Relaxed structures from a DFT study of Bi on S's site in PbS (Fm-3m)

They can include metastable forms and reference structures, such as a clean host or a free molecule. Learned potentials proposed many of the starting structures, and made any amorphous part.

A periodic cell (BiPb27S26, charge -1), relaxed in r2SCAN+rVV10:
54
Lattice="8.9129 0 -8.9129 0 8.9129 -8.9129 8.9129 8.9129 0" pbc="T T T"
Pb 8.928 8.922 -17.817
Bi 11.894 11.883 -14.854
S 14.894 14.87 -14.87
S 8.887 8.901 -14.839
S 8.895 5.959 -11.861
S 5.94 8.902 -11.89
Pb 8.911 8.917 -11.887
Pb 14.841 8.921 -11.901
S 14.868 11.881 -11.877
Pb 17.815 11.884 -11.88
Pb 14.838 14.841 -11.904
S 11.871 14.874 -11.852
S 11.876 8.9 -11.844
S 8.882 11.894 -11.842
Pb 11.856 11.881 -11.794
S 5.987 11.885 -8.952
S 8.911 2.972 -8.914
Pb 2.974 5.935 -8.905
Pb 8.925 5.937 -8.907
S 5.968 5.951 -8.933
S 11.903 5.958 -8.949
S 2.989 8.897 -8.942
Pb 5.942 8.917 -8.916
S 8.925 8.905 -8.9
Pb 11.888 8.919 -8.902
S 14.88 8.906 -8.932
Pb 8.93 11.885 -8.899
Pb 14.86 11.883 -8.924
S 8.923 14.864 -8.902
S 11.904 11.883 -8.849
S 5.886 2.97 -5.95
Pb 11.878 6.034 -5.952
S 5.983 8.895 -5.955
Pb 6.035 11.879 -5.969
Pb 8.827 2.971 -5.929
Pb 0.012 5.935 -5.942
S 2.979 5.86 -5.941
Pb 5.925 5.93 -5.95
S 8.886 5.961 -5.925
Pb 2.972 8.818 -5.946
Pb 8.928 8.922 -5.94
Pb 14.842 8.918 -5.948
S 11.893 8.994 -5.936
S 8.982 11.889 -5.926
Pb 11.885 11.882 -5.945
S 2.97 2.975 -3.03
Pb 5.92 2.97 -2.996
Pb 2.965 5.931 -2.991
Pb 8.911 5.938 -2.976
S 5.937 5.95 -2.978
Pb 11.879 8.919 -2.989
S 8.899 8.914 -2.948
Pb 2.986 2.971 -0.09
Pb 5.939 5.935 -0.005

A periodic cell (BiPb27S26, charge +1), relaxed in r2SCAN+rVV10:
54
Lattice="8.9129 0 -8.9129 0 8.9129 -8.9129 8.9129 8.9129 0" pbc="T T T"
Pb 8.921 5.988 -14.864
S 8.89 8.932 -14.866
Bi 11.885 11.882 -14.853
Pb 14.849 17.781 -14.851
S 14.891 14.837 -14.843
Pb 8.891 2.97 -11.861
Pb 5.954 5.95 -11.874
S 8.927 5.939 -11.895
Pb 11.902 5.986 -11.892
S 5.957 8.929 -11.873
Pb 8.917 8.88 -11.896
S 11.899 8.941 -11.859
S 8.958 11.888 -11.919
S 11.898 14.843 -11.855
Pb 11.891 17.783 -11.896
Pb 5.978 11.885 -11.845
S 14.908 11.885 -11.835
Pb 11.852 11.875 -11.736
S 8.868 2.972 -8.962
Pb 8.878 11.882 -8.95
S 5.936 5.933 -8.901
Pb 8.902 5.948 -8.927
S 11.876 5.915 -8.939
Pb 2.964 5.984 -8.908
Pb 14.853 5.972 -8.905
S 2.962 8.928 -8.941
Pb 5.932 8.882 -8.917
S 8.907 8.926 -8.921
Pb 11.869 8.87 -8.913
S 14.848 8.922 -8.902
S 5.905 11.885 -8.872
Pb 14.878 11.882 -8.938
S 8.906 14.838 -8.92
S 11.84 11.877 -8.831
S 8.89 5.915 -5.951
Pb 11.876 6.084 -5.951
Pb 2.975 8.762 -5.958
Pb 8.917 8.868 -5.96
Pb 6.092 11.876 -5.976
S 8.996 11.882 -5.985
S 5.869 2.979 -5.896
Pb 8.765 2.978 -5.911
S 2.983 5.806 -5.938
Pb 5.937 5.985 -5.929
S 5.974 8.942 -5.933
S 11.884 9.043 -5.944
Pb 11.887 11.878 -5.947
S 3.027 2.981 -3.05
S 5.955 5.928 -2.961
Pb 8.925 5.975 -2.972
Pb 5.951 8.91 -2.965
S 8.927 8.929 -2.979
Pb 2.998 2.981 -0.149
Pb 8.899 8.906 -0.017

A periodic cell (BiPb27S26, charge +3), relaxed in r2SCAN+rVV10:
54
Lattice="8.9129 0 -8.9129 0 8.9129 -8.9129 8.9129 8.9129 0" pbc="T T T"
Pb 8.951 6.015 -14.859
S 8.931 8.933 -14.88
Bi 12.229 12.327 -14.878
S 14.16 14.135 -14.855
Pb 14.887 17.761 -14.837
Pb 8.908 2.974 -11.87
S 8.921 5.94 -11.908
Pb 2.974 8.925 -11.854
S 5.955 8.899 -11.872
Pb 8.904 8.877 -11.893
S 11.914 9.039 -11.882
S 9.002 11.902 -11.902
Pb 14.827 14.79 -11.861
Pb 11.871 6.058 -11.808
Pb 6.03 11.838 -11.807
S 14.908 11.826 -11.83
Pb 8.879 14.882 -11.814
S 11.861 14.927 -11.842
Pb 11.829 11.898 -11.727
S 9.002 2.961 -8.965
S 5.918 5.88 -8.976
Pb 8.893 5.949 -8.963
Pb 5.98 8.84 -8.965
Pb 11.89 8.91 -8.952
Pb 14.926 11.836 -8.955
Pb 8.874 11.881 -8.969
S 11.954 12.003 -8.989
Pb 2.948 6.044 -8.948
S 11.865 6.007 -8.916
S 8.907 8.912 -8.915
S 14.84 8.891 -8.892
S 2.965 9.035 -8.943
S 5.958 11.817 -8.919
Pb 5.905 14.795 -8.891
S 8.923 14.83 -8.931
Pb 8.81 2.949 -5.986
S 8.693 5.906 -5.956
Pb 3.02 8.885 -5.962
Pb 8.915 8.908 -5.96
S 11.925 9.273 -5.964
S 9.157 11.91 -6.004
S 6.088 2.708 -5.925
Pb 2.988 3.066 -5.943
Pb 5.918 5.898 -5.932
S 2.767 6.135 -5.923
Pb 11.54 6.424 -5.866
S 5.928 8.659 -5.928
Pb 6.339 11.506 -5.856
S 8.942 8.937 -3.011
S 3.048 3.073 -2.937
S 5.908 5.876 -2.889
Pb 5.971 8.844 -2.895
Pb 3.01 2.94 -0.193
Pb 8.894 8.887 -0.022

A periodic cell (BiPb27S26, atomic moments summing to 0.7 μB), relaxed in r2SCAN+rVV10:
54
Lattice="8.9129 0 -8.9129 0 8.9129 -8.9129 8.9129 8.9129 0" pbc="T T T"
Pb 8.922 5.97 -14.866
S 8.894 8.923 -14.851
Bi 11.897 11.893 -14.853
S 14.899 14.86 -14.852
Pb 8.893 2.978 -11.873
S 8.918 5.958 -11.876
Pb 11.89 5.967 -11.9
S 5.96 8.92 -11.875
Pb 8.914 8.904 -11.897
Pb 5.95 11.891 -11.882
S 8.931 11.896 -11.883
S 14.897 11.888 -11.853
S 11.894 14.868 -11.852
Pb 14.85 14.857 -11.895
S 11.895 8.927 -11.849
Pb 11.851 11.886 -11.758
S 8.891 2.977 -8.94
S 5.958 5.947 -8.916
Pb 8.908 5.946 -8.921
S 11.893 5.943 -8.94
Pb 2.966 5.967 -8.912
Pb 14.848 5.957 -8.913
S 2.978 8.919 -8.938
Pb 5.932 8.903 -8.917
S 8.917 8.92 -8.914
Pb 11.876 8.9 -8.914
S 14.87 8.918 -8.919
Pb 17.823 8.919 -8.919
S 5.946 11.888 -8.907
Pb 8.902 11.89 -8.932
Pb 14.871 11.889 -8.939
S 8.918 14.859 -8.911
S 11.873 11.886 -8.844
Pb 2.973 2.977 -5.951
Pb 11.873 6.076 -5.955
Pb 2.971 8.795 -5.952
Pb 8.922 8.9 -5.953
Pb 6.077 11.883 -5.977
S 8.989 11.895 -5.958
S 5.887 2.981 -5.918
Pb 8.786 2.979 -5.927
S 2.987 5.85 -5.938
S 8.895 5.947 -5.936
Pb 5.93 5.966 -5.944
S 5.984 8.923 -5.94
Pb 14.844 8.9 -5.948
S 11.893 9.023 -5.937
S 3.012 2.986 -3.035
S 5.958 5.948 -2.965
Pb 8.919 5.963 -2.98
Pb 5.939 8.922 -2.981
S 8.919 8.93 -2.959
Pb 11.886 8.902 -2.988
Pb 2.989 2.982 -0.136

A periodic cell (BiPb27S26, charge +2, atomic moments summing to 0.7 μB), relaxed in r2SCAN+rVV10 with forces of up to 0.12 eV/Å left:
54
Lattice="8.9129 0 -8.9129 0 8.9129 -8.9129 8.9129 8.9129 0" pbc="T T T"
Pb 14.788 14.774 -17.792
Pb 8.947 6.018 -14.857
S 8.912 8.917 -14.87
Bi 12.236 12.328 -14.881
S 14.204 14.181 -14.851
Pb 14.884 17.768 -14.844
S 8.923 5.947 -11.897
Pb 2.987 8.949 -11.852
S 5.962 8.891 -11.888
Pb 8.919 8.885 -11.878
S 11.91 9.007 -11.891
S 14.922 11.826 -11.868
S 8.984 11.895 -11.905
Pb 14.819 14.79 -11.888
S 11.868 14.939 -11.866
Pb 8.926 2.978 -11.849
Pb 11.879 6.028 -11.821
Pb 6.003 11.842 -11.81
Pb 8.885 14.869 -11.815
Pb 11.884 11.91 -11.697
S 5.923 5.885 -8.976
Pb 8.886 5.937 -8.957
Pb 5.959 8.845 -8.966
Pb 14.895 11.833 -8.961
Pb 8.906 11.884 -8.964
S 8.95 2.959 -8.938
Pb 2.943 6.013 -8.947
S 11.862 6.007 -8.93
S 8.899 8.906 -8.908
Pb 11.895 8.94 -8.944
S 14.841 8.875 -8.897
S 2.958 8.987 -8.935
S 5.965 11.817 -8.918
S 11.916 11.964 -8.902
S 8.901 14.84 -8.92
Pb 8.942 8.926 -5.95
S 11.923 9.273 -5.96
S 9.144 11.899 -5.98
S 6.135 2.709 -5.941
Pb 8.843 2.949 -5.946
Pb 3.012 3.098 -5.93
Pb 5.911 5.885 -5.939
S 8.685 5.892 -5.946
S 2.758 6.163 -5.937
Pb 11.549 6.406 -5.899
S 5.916 8.659 -5.937
Pb 3.029 8.925 -5.946
Pb 6.314 11.528 -5.891
S 3.037 3.061 -3.005
S 8.936 8.932 -3.006
S 5.931 5.888 -2.913
Pb 5.963 8.842 -2.897
Pb 2.988 2.953 -0.213
Pb 8.903 8.897 -0.01

A periodic cell (BiPb27S26, charge +3), relaxed in r2SCAN+rVV10 with forces of up to 0.13 eV/Å left:
54
Lattice="8.9129 0 -8.9129 0 8.9129 -8.9129 8.9129 8.9129 0" pbc="T T T"
Bi 12.335 13.586 -15.307
Pb 8.853 11.795 -14.864
S 14.648 14.638 -14.859
Pb 14.888 17.775 -14.876
Pb 8.941 5.981 -14.801
S 8.971 8.851 -14.819
Pb 11.82 8.965 -14.769
S 9.001 5.896 -11.942
Pb 11.852 5.979 -11.9
Pb 8.935 8.841 -11.876
S 11.879 8.846 -11.93
S 5.939 8.864 -11.866
Pb 6.035 11.806 -11.868
S 8.944 11.847 -11.893
S 14.925 11.822 -11.885
Pb 11.911 11.805 -11.798
Pb 14.874 14.776 -11.826
Pb 3.096 8.982 -11.685
S 12.015 14.665 -11.651
Pb 8.769 14.767 -11.715
S 11.917 11.76 -9.078
Pb 8.908 11.808 -8.99
Pb 6.022 14.801 -8.961
S 8.945 2.911 -8.948
Pb 2.992 5.899 -8.885
S 5.945 5.87 -8.897
Pb 8.87 5.867 -8.906
S 3 8.815 -8.941
Pb 5.989 8.836 -8.938
S 14.889 8.849 -8.921
S 8.924 8.866 -8.881
Pb 11.926 8.866 -8.928
S 5.958 11.822 -8.917
Pb 14.915 11.795 -8.94
S 8.92 14.773 -8.922
S 11.911 5.761 -8.694
S 12.117 9.276 -6.17
S 6.142 2.824 -5.952
S 8.701 5.75 -6.043
Pb 8.729 8.962 -6.047
Pb 6.172 11.728 -5.955
S 9.002 11.803 -5.987
Pb 2.982 3.007 -5.915
Pb 5.92 5.876 -5.946
S 5.982 8.787 -5.94
S 2.843 6.242 -5.799
Pb 11.02 6.972 -5.045
S 3.042 2.896 -3.045
S 5.978 5.864 -2.942
Pb 6.008 8.867 -2.931
S 8.899 8.886 -2.938
Pb 8.897 11.812 -2.925
Pb 3.011 2.809 -0.22
Pb 8.901 8.867 -0.049

A periodic cell (BiPb27S26, charge +3), relaxed in r2SCAN+rVV10 with forces of up to 0.15 eV/Å left:
54
Lattice="8.9129 0 -8.9129 0 8.9129 -8.9129 8.9129 8.9129 0" pbc="T T T"
Pb 14.903 14.88 -17.796
Bi 10.395 10.203 -16.373
Pb 8.907 5.987 -14.816
Pb 5.947 8.932 -14.8
Pb 14.894 11.952 -14.783
S 14.879 14.876 -14.809
S 8.771 8.855 -14.653
Pb 8.944 3.02 -11.878
S 9 5.964 -11.853
Pb 3.073 8.933 -11.915
S 12.023 8.901 -11.884
S 9.031 11.946 -11.894
Pb 11.993 11.947 -11.883
Pb 8.98 14.874 -11.881
S 11.972 14.874 -11.897
Pb 6.044 5.982 -11.829
S 6.057 8.908 -11.811
Pb 8.954 8.924 -11.825
Pb 6.032 11.913 -11.835
S 14.968 11.895 -11.819
S 3.206 8.848 -9.09
S 11.898 11.864 -9.068
S 8.874 3.067 -8.979
Pb 3.045 5.98 -8.955
Pb 5.98 3.014 -8.923
S 6.006 5.959 -8.869
Pb 8.94 5.981 -8.925
S 11.966 5.951 -8.917
Pb 6.04 8.922 -8.913
S 9.006 8.939 -8.862
Pb 11.88 8.928 -8.919
Pb 8.947 11.884 -8.927
S 8.982 14.833 -8.884
S 14.785 8.941 -8.806
S 5.979 11.944 -8.841
S 11.854 8.8 -6.009
Pb 8.944 8.929 -5.985
S 8.788 11.87 -5.965
Pb 11.865 11.892 -6.002
S 3.04 5.891 -5.909
Pb 6.003 5.963 -5.9
S 8.95 5.957 -5.9
Pb 11.955 6.055 -5.913
S 5.836 3.026 -5.847
S 5.979 8.912 -5.845
Pb 8.631 3.235 -5.728
Pb 3.332 8.599 -5.618
S 3.103 3.017 -3.111
S 9.07 8.945 -3.076
S 6.023 5.942 -2.929
Pb 3.049 5.954 -2.95
Pb 6.019 8.935 -2.934
Pb 8.571 8.656 -0.375
Pb 3.227 3.222 -0.325

A periodic cell (BiPb27S26, charge -1), relaxed in r2SCAN+rVV10:
54
Lattice="8.9129 0 -8.9129 0 8.9129 -8.9129 8.9129 8.9129 0" pbc="T T T"
Pb 14.888 14.849 -17.774
Pb 8.972 8.941 -17.747
S 8.802 8.863 -14.879
Bi 11.794 11.837 -14.918
S 14.807 14.831 -14.908
Pb 5.946 8.906 -14.82
Pb 14.918 11.88 -14.772
Pb 11.919 14.917 -14.8
S 8.824 5.929 -11.912
Pb 2.985 8.906 -11.861
S 5.865 8.885 -11.933
S 11.804 8.866 -11.901
S 8.797 11.859 -11.883
S 14.79 11.858 -11.919
S 11.805 14.83 -11.908
Pb 8.926 2.966 -11.836
Pb 5.968 5.954 -11.834
Pb 8.944 8.915 -11.832
Pb 14.881 8.899 -11.834
Pb 5.958 11.879 -11.844
Pb 11.943 11.88 -11.802
Pb 8.94 14.851 -11.828
S 8.832 2.951 -8.973
S 5.89 5.929 -8.972
S 11.83 5.934 -9.002
S 2.924 8.862 -9.003
S 8.85 8.873 -8.951
S 14.81 8.879 -8.973
S 5.923 11.862 -9
S 8.85 14.852 -8.952
Pb 5.97 2.965 -8.877
Pb 2.997 5.919 -8.864
Pb 5.971 8.916 -8.86
Pb 11.911 8.921 -8.859
S 11.798 11.852 -8.9
Pb 8.961 5.915 -8.844
Pb 8.958 11.88 -8.849
S 5.807 2.932 -6.034
S 2.886 5.815 -6.003
S 8.799 5.931 -5.97
S 5.903 8.866 -5.995
S 11.804 8.956 -6
S 8.9 11.847 -6.013
Pb 0.029 5.92 -5.899
Pb 5.946 5.929 -5.906
Pb 3.017 8.787 -5.878
Pb 8.948 8.922 -5.897
Pb 11.88 11.858 -5.925
Pb 8.787 2.977 -5.829
S 2.85 2.93 -3.084
S 5.862 5.919 -3.021
S 8.825 8.876 -2.996
Pb 2.983 5.93 -2.947
Pb 3.063 2.973 -0.107

A periodic cell (BiPb64S63, charge +1), relaxed in r2SCAN+rVV10:
128
Lattice="-11.8838 0 11.8838 0 11.8838 11.8838 -11.8838 11.8838 0" pbc="T T T"
Pb -5.935 5.934 0.003
Pb -8.957 11.728 2.93
Pb -0.148 2.942 3.037
Pb -5.94 2.973 2.969
S -3.043 2.974 2.968
S -5.966 5.929 2.975
S -8.906 8.838 2.979
S -11.878 11.876 2.975
Pb -8.916 2.974 5.945
S -5.938 2.967 5.947
S -8.91 5.932 5.92
S -2.975 5.939 5.942
Pb -5.945 5.955 5.939
S -11.879 8.91 5.941
S -5.937 8.913 5.947
S -14.855 11.886 5.944
Pb -2.992 2.971 5.964
Pb -11.882 5.935 5.951
Pb -14.855 8.909 5.955
Pb -8.908 8.909 5.963
Pb -2.976 8.919 5.952
Pb -17.815 11.867 5.954
Pb -11.874 11.863 5.961
S -8.92 11.864 5.965
S -11.899 14.856 5.958
Pb -8.974 14.884 6.095
S -8.917 2.974 8.836
Pb -11.892 2.974 8.921
Pb -5.923 2.971 8.892
Pb -14.853 5.947 8.916
S -11.885 5.943 8.919
S -5.943 5.939 8.911
Pb -8.914 5.952 8.913
Pb -2.97 5.955 8.914
Pb -17.814 8.909 8.914
S -14.852 8.915 8.917
Pb -11.889 8.909 8.921
S -8.911 8.914 8.915
Pb -5.934 8.919 8.909
S -2.97 8.914 8.915
Pb -0.009 8.919 8.916
S -17.825 11.886 8.913
Pb -14.853 11.872 8.916
S -11.879 11.889 8.921
Pb -8.909 11.876 8.916
S -5.937 11.885 8.912
Pb -2.97 11.881 8.914
S -14.853 14.856 8.916
Pb -11.9 14.857 8.938
S -11.881 17.826 8.918
Pb -8.912 17.838 8.925
S -8.905 14.853 8.996
Pb -8.85 2.944 11.737
Pb -11.891 0.024 11.876
Pb -14.847 2.974 11.875
S -11.9 2.971 11.869
S -14.851 5.943 11.884
Pb -11.867 5.922 11.902
S -8.903 5.962 11.867
Pb -5.949 5.964 11.869
S -17.828 8.909 11.889
Pb -14.848 8.909 11.879
S -11.885 8.914 11.884
Pb -8.915 8.918 11.867
S -5.943 8.918 11.89
Pb -2.969 8.919 11.875
S -20.794 11.874 11.891
Pb -17.81 11.863 11.895
S -14.848 11.889 11.89
Pb -11.878 11.873 11.891
S -8.912 11.895 11.911
Pb -5.942 11.893 11.879
S -2.972 11.887 11.893
S -17.808 14.855 11.873
Pb -14.831 14.857 11.867
S -11.884 14.86 11.885
Pb -8.907 14.854 11.885
S -5.962 14.855 11.91
S -14.851 17.826 11.889
Pb -11.892 17.844 11.876
S -8.912 17.83 11.878
S -11.883 20.806 11.887
S -17.803 11.863 14.848
Pb -17.675 14.887 14.793
Pb -14.855 5.953 14.855
S -11.903 5.963 14.867
Pb -8.866 6.098 14.901
Pb -17.806 8.909 14.86
S -14.853 8.914 14.858
Pb -11.901 8.918 14.854
S -8.917 8.986 14.852
Pb -14.852 11.875 14.86
S -11.857 11.898 14.856
Pb -8.907 11.909 14.86
S -5.929 11.881 14.857
Bi -20.796 14.855 14.856
S -14.779 14.853 14.863
Pb -11.883 14.855 14.861
S -8.911 14.854 14.858
S -17.828 17.835 14.856
Pb -14.844 17.84 14.857
S -11.892 17.83 14.858
Pb -8.917 17.802 14.853
Pb -17.802 20.818 14.857
S -14.853 20.797 14.858
Pb -11.905 20.778 14.856
Pb -14.864 23.755 14.858
Pb -11.897 5.964 17.82
S -11.878 8.919 17.826
Pb -17.84 11.906 17.812
S -14.856 11.885 17.832
Pb -11.888 11.894 17.826
S -8.911 11.882 17.838
S -17.806 14.856 17.846
Pb -14.861 14.854 17.839
S -11.861 14.856 17.805
S -20.796 17.836 17.825
Pb -17.816 17.802 17.838
S -14.85 17.824 17.824
S -17.824 20.789 17.828
Pb -20.795 20.817 17.851
S -11.877 11.888 20.796
Pb -17.815 14.854 20.793
S -14.853 14.856 20.8
S -17.829 17.824 20.802
S -20.795 20.797 20.799
Pb -20.795 23.757 20.788
Pb -20.796 20.778 23.747

A periodic cell (BiPb64S63, atomic moments summing to 0.7 μB), relaxed in r2SCAN+rVV10:
128
Lattice="-11.8838 0 11.8838 0 11.8838 11.8838 -11.8838 11.8838 0" pbc="T T T"
Pb -5.937 5.94 0.013
Pb -8.941 11.726 2.943
S -3.089 2.975 2.977
Pb -0.136 2.952 2.989
S -5.954 5.946 2.977
Pb -2.979 5.942 2.979
S -8.906 8.866 2.976
S -11.876 11.863 2.974
Pb -5.936 0.011 5.948
S -5.934 2.973 5.949
Pb -11.871 5.94 5.947
S -8.906 5.947 5.929
Pb -5.941 5.94 5.942
S -2.971 5.944 5.945
Pb -0.004 5.939 5.941
S -11.879 8.913 5.946
S -5.937 8.908 5.946
Pb -2.97 8.912 5.948
S -14.855 11.885 5.946
Pb -11.879 11.889 5.949
Pb -2.989 2.974 5.951
Pb -14.85 8.92 5.952
Pb -8.91 8.905 5.966
S -8.915 11.864 5.954
S -11.905 14.856 5.965
Pb -8.932 14.873 6.084
S -8.906 2.975 8.794
Pb -11.88 2.971 8.906
Pb -5.933 2.974 8.894
Pb -14.847 5.943 8.921
S -11.877 5.947 8.916
Pb -8.905 5.942 8.905
S -5.939 5.944 8.912
Pb -17.815 8.92 8.918
S -14.85 8.916 8.918
Pb -11.883 8.914 8.918
S -8.908 8.914 8.917
Pb -5.936 8.912 8.913
S -2.967 8.913 8.916
Pb -0.005 8.91 8.914
S -17.821 11.885 8.912
Pb -14.853 11.888 8.915
S -11.879 11.884 8.919
Pb -8.915 11.886 8.926
S -5.938 11.88 8.918
S -14.851 14.856 8.916
Pb -11.888 14.855 8.932
Pb -5.94 14.857 8.927
Pb -14.852 17.824 8.915
S -11.881 17.828 8.92
Pb -8.912 17.825 8.936
S -8.912 14.853 9.042
Pb -8.895 2.954 11.747
Pb -11.885 0.008 11.882
S -11.897 2.971 11.871
S -14.852 5.947 11.89
Pb -11.87 5.93 11.898
Pb -5.943 5.938 11.879
S -8.906 5.962 11.878
S -17.821 8.912 11.888
Pb -14.849 8.913 11.884
S -11.879 8.917 11.888
Pb -8.91 8.92 11.865
S -5.938 8.916 11.888
Pb -2.97 8.91 11.879
S -20.793 11.863 11.891
Pb -17.819 11.888 11.888
S -14.848 11.883 11.889
Pb -11.878 11.886 11.889
S -8.911 11.88 11.905
Pb -5.946 11.888 11.887
S -2.971 11.88 11.892
S -17.802 14.855 11.863
Pb -14.835 14.854 11.88
S -11.883 14.855 11.884
Pb -8.91 14.851 11.907
S -5.937 14.856 11.889
Pb -2.977 14.855 11.887
S -14.848 17.828 11.887
Pb -11.882 17.82 11.884
S -8.909 17.834 11.888
S -11.879 20.794 11.889
Bi -20.803 14.855 14.849
Pb -17.682 14.874 14.836
S -11.889 5.963 14.863
Pb -8.886 6.102 14.881
Pb -17.801 8.905 14.857
S -14.851 8.914 14.859
Pb -11.902 8.92 14.858
S -8.911 8.962 14.857
S -17.813 11.862 14.852
Pb -14.841 11.887 14.853
S -11.862 11.882 14.857
Pb -8.912 11.921 14.855
S -5.937 11.879 14.859
Pb -2.99 11.886 14.859
S -14.725 14.853 14.856
Pb -11.86 14.852 14.857
S -8.909 14.856 14.858
Pb -5.957 14.86 14.86
Pb -14.831 17.825 14.856
S -11.879 17.834 14.858
Pb -8.907 17.792 14.861
S -17.828 17.851 14.857
Pb -17.798 20.819 14.856
S -14.851 20.798 14.859
Pb -11.904 20.779 14.859
S -11.879 8.916 17.83
Pb -17.833 11.894 17.818
S -14.849 11.88 17.829
Pb -11.88 11.888 17.821
S -8.908 11.879 17.83
S -17.806 14.856 17.845
Pb -14.84 14.857 17.828
S -11.878 14.856 17.83
Pb -8.907 14.86 17.81
Pb -17.818 17.823 17.834
S -14.845 17.833 17.826
S -20.795 17.851 17.823
S -17.822 20.805 17.829
Pb -20.795 20.819 17.852
Pb -14.855 11.886 20.796
S -11.876 11.88 20.796
Pb -8.909 11.887 20.778
S -14.85 14.856 20.801
S -17.825 17.832 20.807
S -20.792 20.798 20.8
Pb -20.792 20.779 23.747

A periodic cell (BiPb64S63, charge +2, atomic moments summing to 0.7 μB), relaxed in r2SCAN+rVV10:
128
Lattice="-11.8838 0 11.8838 0 11.8838 11.8838 -11.8838 11.8838 0" pbc="T T T"
Pb -0.003 0.014 0.01
Pb -5.912 2.995 2.972
S -2.826 2.98 2.97
S -6.048 5.854 2.979
Pb -8.897 5.958 2.974
Pb -3.033 5.956 2.979
Pb -5.924 8.876 2.978
Pb -11.909 8.96 2.975
S -8.901 9.084 2.976
Pb -8.861 11.829 2.973
Pb -14.819 11.866 2.975
S -11.902 11.879 2.974
Pb -8.878 3.006 5.944
S -5.9 2.96 5.927
S -3.021 5.94 5.949
S -8.937 5.977 5.92
S -11.883 8.927 5.948
S -14.849 11.883 5.947
Pb -11.882 11.887 5.943
Pb -5.957 5.944 5.993
Pb -11.898 5.963 5.967
Pb -0.06 5.968 6.001
Pb -8.916 8.928 5.965
S -5.941 8.888 5.954
Pb -2.977 8.914 5.971
Pb -17.806 11.866 5.958
S -8.908 11.924 5.952
Pb -5.936 11.862 5.98
Pb -14.85 14.853 5.955
S -11.847 14.873 5.959
Pb -8.957 14.878 6.112
Pb -11.889 2.982 8.912
S -8.893 2.997 8.886
S -11.913 5.952 8.918
Pb -8.936 5.99 8.932
Pb -2.987 5.954 8.942
S -14.857 8.91 8.912
Pb -11.9 8.928 8.916
S -8.916 8.942 8.914
Pb -5.936 8.908 8.935
S -2.974 8.91 8.92
Pb -0.02 8.932 8.923
S -17.823 11.87 8.915
Pb -14.843 11.867 8.912
S -11.881 11.896 8.918
Pb -8.908 11.882 8.921
S -5.94 11.869 8.919
Pb -2.963 11.871 8.921
Pb -17.776 14.839 8.913
S -14.829 14.853 8.914
Pb -11.895 14.866 8.928
S -8.885 14.88 8.914
S -11.913 17.836 8.924
S -5.976 5.923 8.977
Pb -8.882 2.944 11.688
S -17.774 14.816 11.842
Pb -14.799 14.854 11.849
S -11.845 2.985 11.879
S -14.897 5.941 11.871
Pb -11.92 5.948 11.86
S -8.962 6.001 11.858
S -17.83 8.882 11.882
Pb -14.858 8.905 11.864
S -11.889 8.93 11.893
S -5.955 8.904 11.895
Pb -8.917 8.954 11.857
Pb -17.81 11.837 11.853
S -20.788 11.926 11.884
S -14.849 11.882 11.891
Pb -11.88 11.894 11.863
S -8.911 11.948 11.889
Pb -5.932 11.874 11.877
S -2.966 11.885 11.882
S -5.915 14.846 11.895
S -11.832 14.87 11.886
Pb -8.891 14.883 11.874
Pb -17.904 17.77 11.91
S -14.877 17.814 11.889
Pb -5.957 17.816 11.863
Pb -11.912 17.851 11.882
S -8.938 17.869 11.892
Pb -14.871 20.785 11.898
S -11.888 20.813 11.884
Pb -17.375 14.514 14.829
S -8.765 15.004 14.844
Bi -20.372 15.274 14.84
Pb -11.936 3.058 14.864
S -12.099 5.936 14.865
Pb -9.281 6.381 14.918
S -14.84 8.92 14.858
Pb -11.955 9.01 14.856
Pb -5.949 8.966 14.861
S -8.888 9.188 14.852
S -17.847 11.706 14.859
S -5.95 11.724 14.858
Pb -14.774 11.823 14.862
S -11.896 11.88 14.857
Pb -8.897 11.973 14.854
S -14.561 14.86 14.863
Pb -11.793 14.883 14.865
S -18.457 17.224 14.858
Pb -14.827 17.806 14.864
S -12.064 17.825 14.864
S -14.84 20.797 14.858
S -11.883 8.932 17.821
S -14.848 11.879 17.825
S -8.908 11.941 17.831
S -17.757 14.819 17.842
S -11.809 14.869 17.831
Pb -17.885 17.759 17.825
S -14.878 17.814 17.819
S -17.834 20.786 17.825
Pb -14.866 20.784 17.821
Pb -8.914 8.975 17.871
Pb -11.88 11.9 17.854
Pb -14.808 14.855 17.858
S -20.86 17.881 17.86
S -17.856 17.807 20.744
S -11.882 11.895 20.797
Pb -8.908 11.878 20.786
Pb -17.784 14.839 20.786
S -14.827 14.852 20.8
Pb -14.867 17.833 20.788
Pb -20.817 17.873 20.805
S -20.799 20.827 20.799
Pb -17.814 20.788 20.787
Pb -14.843 14.853 23.754
Pb -20.803 20.806 23.753
